At the MS2 level, Sr (space group Fm-3m) shows a magnetic moment per atom of 0.00 μB/atom.
According to r²SCANh, Fe3P (space group I-4) has a magnetic moment per atom of 1.97 μB/atom. As measured, Fe3P (I-4) has a saturation moment per atom of 1.35 μB.
According to PBE0, C15 YFe2 has a magnetic moment per atom of 1.28 μB/atom. In the lab, YFe2 (Fd-3m) shows a saturation moment per atom of 0.967 μB (0 K).
According to HSE06+D3, 6H-B Ba3NiSb2O9 (remark: in its own antiferromagnetic order) has a magnetic moment per atom of 0.00 μB/atom.
At the optB86b-vdW level, TiCoSn (space group F-43m, No. 216) shows a magnetic moment per atom of 0.00 μB/atom. Measurements on TiCoSn (F-43m) find a saturation moment per atom of 0.119 μB (C1_b half-Heusler).
At the OFR2 level, cubic Laves phase HfCo2 shows a magnetic moment per atom of 0.50 μB/atom.
According to PBE+U, delafossite CuFeO2 (remark: in its own antiferromagnetic order) has a magnetic moment per atom of 0.00 μB/atom. In experiments on it, the saturation moment per atom is 1.25 μB (delafossite, rhombohedral, powder, in a saturating field, 8 K, pulsed-field magnetization).
According to r²SCAN+D3, orthorhombic Cr7C3 (remark: in its own antiferromagnetic order) has a magnetic moment per atom of 0.00 μB/atom.
According to LDA, CrCl3 (space group C2/m, No. 12) (remark: in its own antiferromagnetic order) has a magnetic moment per atom of 0.00 μB/atom. As measured, CrCl3 (R-3) has a saturation moment per atom of 0.72 μB (in a saturating field, magnetometry).
According to revTPSS, TaCl3 (space group C2/m, No. 12) has a magnetic moment per atom of 0.00 μB/atom.
According to HSE06, Cs2CuCl4 (space group Pnma, No. 62) has a magnetic moment per atom of 0.14 μB/atom. In experiments on Cs2CuCl4 (tetragonal layered, I4/mmm), the saturation moment per atom is 0.1557 μB (in the basal plane, 2 K, SQUID magnetization).
At the PBE0 level, Gd3Ga5O12 (space group Ia-3d) (remark: in its own antiferromagnetic order) shows a magnetic moment per atom of 0.00 μB/atom.